Calculated properties

tetragonal Ti4O5 (titanium oxide) in I4/m, +2% biaxial strain in the (001) plane, other dimensions held | HSE12s | electronic DOS in a window of about ±0.2 eV centered on the Fermi energy: 0.209 states/eV per atom | ΔE vs. the undeformed cell: 12.97 meV per atom | average in-plane normal stress (+ tensile, − compressive): 10.16 GPa
orthorhombic intermetallic TiRuPtCu in Pmmm, at 6 GPa | hybrid DFT (HSE06) | electronic DOS in a window of about ±0.2 eV centered on the Fermi energy: 0.536 states/eV per atom | mean Fermi velocity ⟨vF⟩: 3.993 10⁵ m/s
orthorhombic intermetallic Ca2In in Cmcm, at 3 GPa | r2SCAN+D3(BJ) | electronic DOS in a window of about ±0.2 eV centered on the Fermi energy: 0.606 states/eV per atom
orthorhombic Cu4Sc2SiGeC2 in Amm2 | DFT (PBEsol) | electronic DOS in a window of about ±0.2 eV centered on the Fermi energy: 0.418 states/eV per atom
A15 Mo3Ge in Pm-3n, at 1.5 GPa | DFT (LDA) | electronic DOS in a window of about ±0.2 eV centered on the Fermi energy: 0.511 states/eV per atom
tetragonal TaCo4Ge5 (tantalum cobalt germanide) in P4/mmm | r2SCAN+rVV10 | electronic DOS in a window of about ±0.2 eV centered on the Fermi energy: 0.356 states/eV per atom | electron spin polarization in an energy window around EF: 3.67 % | largest single-site spin moment (m_max): 1.001 μB
orthorhombic intermetallic TiCo3Pt5 in Imm2, on the lattice of TiCo3Ni5 | DFT (r2SCAN) | electronic DOS in a window of about ±0.2 eV centered on the Fermi energy: 0.785 states/eV per atom
cubic intermetallic V3Fe in Pm-3n | HISS | electronic DOS in a window of about ±0.2 eV centered on the Fermi energy: 0.532 states/eV per atom | stiffness matrix element C11: 471.4 GPa | stiffness matrix element C12: 168.2 GPa | stiffness matrix element C44: -3.41 GPa
HfMnAuRh in F-43m, on the lattice of HfMnIrRh | LAK | electronic DOS in a window of about ±0.2 eV centered on the Fermi energy: 0.539 states/eV per atom | mean Fermi velocity ⟨vF⟩: 6.353 10⁵ m/s | electron spin polarization in an energy window around EF: -15.34 % | largest single-site spin moment (m_max): 4.094 μB
monoclinic Te3Se4 in C2/m, at 6 GPa | r2SCAN+D4 | electronic DOS in a window of about ±0.2 eV centered on the Fermi energy: 0.349 states/eV per atom
orthorhombic intermetallic V2Co3Ni3 in Pmmm | DFT (r2SCAN) (remark: doubtful) | electronic DOS in a window of about ±0.2 eV centered on the Fermi energy: 0.591 states/eV per atom | electron spin polarization in an energy window around EF: -88.45 % | largest single-site spin moment (m_max): 1.185 μB
Ta4Hf5 in P-3m1 | DFT (LDA) | electronic DOS in a window of about ±0.2 eV centered on the Fermi energy: 1.329 states/eV per atom
Ni4Si in P4/nmm | DFT (PBEsol) | electronic DOS in a window of about ±0.2 eV centered on the Fermi energy: 1.163 states/eV per atom | electron spin polarization in an energy window around EF: -37.99 % | largest single-site spin moment (m_max): 0.284 μB
monoclinic WV2O6 (tungsten vanadium oxide) in C2, spins ferromagnetic | DFT (PBEsol) | electronic DOS in a window of about ±0.2 eV centered on the Fermi energy: 0.411 states/eV per atom | electron spin polarization in an energy window around EF: 56.97 % | largest single-site spin moment (m_max): 1.278 μB; vs lab value: WV2O6 (P42/mnm): ordered moment = 0.9 μB (for V, neutron powder diffraction)
PtNO2F6 in Cmmm | DFT (LDA) | electronic DOS in a window of about ±0.2 eV centered on the Fermi energy: 0.842 states/eV per atom | electron spin polarization in an energy window around EF: -36.64 % | largest single-site spin moment (m_max): 0.232 μB
tetragonal Hg2CdTe3 (mercury cadmium telluride) in I4/mmm, on the lattice of Hg2ZnTe3 | DFT (r2SCAN) | electronic DOS in a window of about ±0.2 eV centered on the Fermi energy: 0.459 states/eV per atom
CoNi2Cd in P4/mmm | DFT (LDA) | electronic DOS in a window of about ±0.2 eV centered on the Fermi energy: 1.003 states/eV per atom | mean Fermi velocity ⟨vF⟩: 2.676 10⁵ m/s | electron spin polarization in an energy window around EF: -61.52 % | largest single-site spin moment (m_max): 1.704 μB
CaCuFeGe2 in I-4m2, +2.4% biaxial strain in the (001) plane | hybrid DFT (HSE06) (remark: not the ground state) | electronic DOS in a window of about ±0.2 eV centered on the Fermi energy: 0.194 states/eV per atom | electron spin polarization in an energy window around EF: 24.65 % | largest single-site spin moment (m_max): 3.045 μB
orthorhombic Sr2Fe3O5 (strontium iron oxide) in Cmmm | DFT (LDA) | electronic DOS in a window of about ±0.2 eV centered on the Fermi energy: 0.610 states/eV per atom | electron spin polarization in an energy window around EF: -72.91 % | largest single-site spin moment (m_max): 3.022 μB
tetragonal ScCrFe2C (scandium chromium iron carbide) in P4/mmm | HSE03 | electronic DOS in a window of about ±0.2 eV centered on the Fermi energy: 0.365 states/eV per atom | electron spin polarization in an energy window around EF: -15.97 % | largest single-site spin moment (m_max): 2.506 μB
tetragonal PrMnSi (praseodymium manganese silicide) in P4/nmm | r2SCAN-L (remark: 4f moments left out) | electronic DOS in a window of about ±0.2 eV centered on the Fermi energy: 0.772 states/eV per atom | electron spin polarization in an energy window around EF: -73.80 % | largest single-site spin moment (m_max): 2.025 μB; vs lab value: PrMnSi (Pmmn): ordered moment = 2.86 μB (for Mn, 2 K, neutron powder diffraction)
rhombohedral intermetallic Co3Ni in R-3m, +3% biaxial strain in the (0001) plane | DFT (LDA) | electronic DOS in a window of about ±0.2 eV centered on the Fermi energy: 1.232 states/eV per atom | mean Fermi velocity ⟨vF⟩: 2.739 10⁵ m/s | electron spin polarization in an energy window around EF: -72.65 % | largest single-site spin moment (m_max): 1.600 μB
hexagonal intermetallic YAgSn in P6_3mc, +3.6% biaxial strain in the (0001) plane, other dimensions held | BLYP | electronic DOS in a window of about ±0.2 eV centered on the Fermi energy: 0.173 states/eV per atom
hexagonal Hf2CSb in P6_3/mmc | DFT (PBEsol) | electronic DOS in a window of about ±0.2 eV centered on the Fermi energy: 0.454 states/eV per atom